Computed values

We ran r2SCAN+rVV10 on CaNi2AlO6 (C2, #5) and found that its volume is 11 Å³ per atom.

When RbNbF6 (rubidium hexafluoroniobate) (Fm-3m, #225) is calculated with r²SCAN, the volume is 26 Å³ per atom.

When L21 Co2CrSi is calculated with GGA-PBE, the volume is 11 Å³ per atom.

We ran r²SCAN on La(CN2)Cl (P21/m, #11) and found that its volume is 16 Å³ per atom. Measurements on La(CN2)Cl (P21/m) find a volume of 15.92 Å³/atom (diffraction).

We ran r²SCAN on CeNi3Cu2 (P6/mmm, #191) and found that its volume is 14 Å³ per atom.

We ran r²SCAN on CaCu2F7 (C2/c, #15) and found that its volume is 14 Å³ per atom.

We ran r2SCAN+rVV10 on Ti2FeCo2Sb2 (P-4m2) and found that its volume is 15 Å³ per atom.

We ran r²SCAN on CoMnO3(OH) (P21/m, #11) and found that its volume is 8 Å³ per atom.

When SbBr4Cl (P-1, #2) is calculated with r2SCAN+D4, the volume is 32 Å³ per atom.

When Na3Mg2PBr4 (R-3m) is calculated with r2SCAN+rVV10, the volume is 25 Å³ per atom.

We ran r2SCAN+rVV10 on Au2(Se2O5)(SeO3)2 (C2/c, #15) and found that its volume is 15 Å³ per atom. Measurements on Au2(Se2O5)(SeO3)2 (C2/c) find a volume of 14.73 Å³/atom (diffraction).

We ran r2SCAN+rVV10 on Ni(NH3)2Br2 (Cm, #8) and found that its volume is 12 Å³ per atom.

When Cs2PdPb5 (Cmcm, #63) is calculated with r2SCAN+rVV10, the volume is 41 Å³ per atom.

We ran r²SCAN on ordered SiSb0.5As0.5 (R3m, #160) and found that its volume is 27 Å³ per atom.

When GaCrV2O6 (P1, #1) is calculated with r2SCAN+U, the volume is 10 Å³ per atom.

We ran r2SCAN+rVV10 on PtUN2Br2 (Pmma, #51) and found that its volume is 20 Å³ per atom.